Calculations on a 2D sheet of TiCl$_{3}$ (titanium trichloride) (ε$_{xx}$ = +4%, other strain components zero, x ∥ shortest lattice vector) with DFT-PBEsol yield a theoretical band-gap energy of 0.00 eV.
With rVV10, we obtain for SbS [P-3m1] an incompressibility of 39 GPa.
With PET-OMat-S (machine-learned potential), we obtain for tetragonal VCoGe [#129] a formation energy from the elements of -0.07 eV atom⁻¹.
With TM, we obtain for rhombohedral Ag$_{3}$Ru$_{4}$ [#166] an electronic density of states near the Fermi level (within about 0.2 eV) of 0.990 states/eV per atom.
Calculations on tetragonal PdSn$_{6}$ [#123] with SevenNet-l3i5 (machine-learned potential) (remark: doubtful: it relaxed to a cell whose proportions differ from the given one's by over 8%) yield a mean atomic volume of 26.5 Å³ per atom.
With HSE12s+SOC, we obtain for TaIr3Al2 [P4/mmm] (at 20 GPa) a mean atomic volume of 13.1 Å³ per atom.
In experiments on SbF3 (Ama2), the refractive index is 1.615 (powder, at 589 nm, middle principal value, grain immersion in white light). With HSE03, we obtain for hexagonal SbF$_{3}$ (antimony trifluoride) [#194] an E$_{onset}$ (α = 10 μm⁻¹) of 5.307 eV, a spectral reflectance at 589 nm of 11.42 %, a refractive index at 589 nm of 2.021, an optical constant k at λ = 589 nm of 0.000, a refractive index at 193 nm of 2.314 and an optical constant k at λ = 193 nm of 0.884.
Calculations on rhombohedral SnPb$_{4}$Se$_{5}$ [#166] (+1.2% axial strain in the [1$\bar{1}$00] direction) with PET-MAD-S 1.6 (machine-learned potential) yield an E$_{strain}$ of 0.486 meV atom⁻¹ and an axial stress under uniaxial loading (tensile positive) of 0.481 GPa.
Calculations on tetragonal Mn$_{3}$PtNi$_{4}$ [#139] with SevenNet-0 (machine-learned potential) (remark: doubtful: it relaxed to a cell whose proportions differ from the given one's by over 8%) yield a c$_{44}$ of 61.06 GPa, a ν (Hill average) of 0.357, a polycrystalline longitudinal elastic wave velocity v$_{l}$ of 4.762 km/s, a polycrystalline transverse sound velocity of 2.245 km/s and a Debye temperature Θ$_{D}$ from the average sound velocity of 322.7 K.
Calculations on monoclinic ordered CdS0.2Se0.2Te0.6 [Cm, No. 8] with PET-OMat-S (machine-learned potential) yield a mean atomic volume of 32.7 Å³ per atom.
Calculations on monoclinic Zn$_{2}$GaAl$_{3}$O$_{8}$ [#8] with DFT (r2SCAN) (remark: doubtful) yield a directionally averaged hole effective mass (harmonic mean) of 1.910 m0.
Calculations on trigonal Fe$_{5}$Sn [#164] with hybrid DFT (HSE06) yield a magnetic moment of 2.32 Bohr magnetons per atom.